Computed values

ordered In$_{0.25}$Al$_{0.75}$P$_{0.25}$As$_{0.75}$ (#6) (uniaxial strain ε = -2.4% along [001]) was studied in GFN1-xTB (tight binding), where its V/N equals 22 Å³/atom.
Within DFT (PBEsol), VCo$_{3}$ (#139) is found to have a V/N of 11 Å³/atom. In experiments on VCo3 (P6/mmm), the volume is 11.21 Å³/atom (diffraction).
Within DFT (PBE), ordered In$_{0.5}$Ga$_{0.5}$As$_{0.5}$Sb$_{0.5}$ (#156) is found to have a V/N of 30 Å³/atom.
MgSiSb2 (R3m) was studied in PBE+D3(BJ), where its V/N equals 30 Å³/atom.
Within DFT (PBE), TaNbCN (#156) is found to have a V/N of 11 Å³/atom.
Co4GeP8 (I41/a) was studied in DFT (PBE), where its V/N equals 15 Å³/atom.
Within rSCAN, PtPdGe$_{2}$ (#26) is found to have a V/N of 16 Å³/atom.
Within PBE+D3(BJ), WSSe (#160) (under 3 GPa) is found to have a V/N of 18 Å³/atom.
Within DFT (r2SCAN), GeHf$_{5}$N$_{8}$ (#166) is found to have a V/N of 13 Å³/atom.
Within PBE+D3(BJ), ordered AlSe$_{0.5}$S$_{0.5}$ (#156) (P3m1-ordered, unlike-pair fraction 0%) is found to have a V/N of 23 Å³/atom.
Within DFT (r2SCAN), cubic BaF2 (Fm-3m) is found to have a V/N of 20 Å³/atom. When it is measured, the volume is 19.86 Å³/atom (diffraction).
ordered CuGa$_{0.5}$Al$_{0.5}$Te$_{2}$ (#82) was studied in PET-OMat-S (machine-learned potential), where its V/N equals 28 Å³/atom.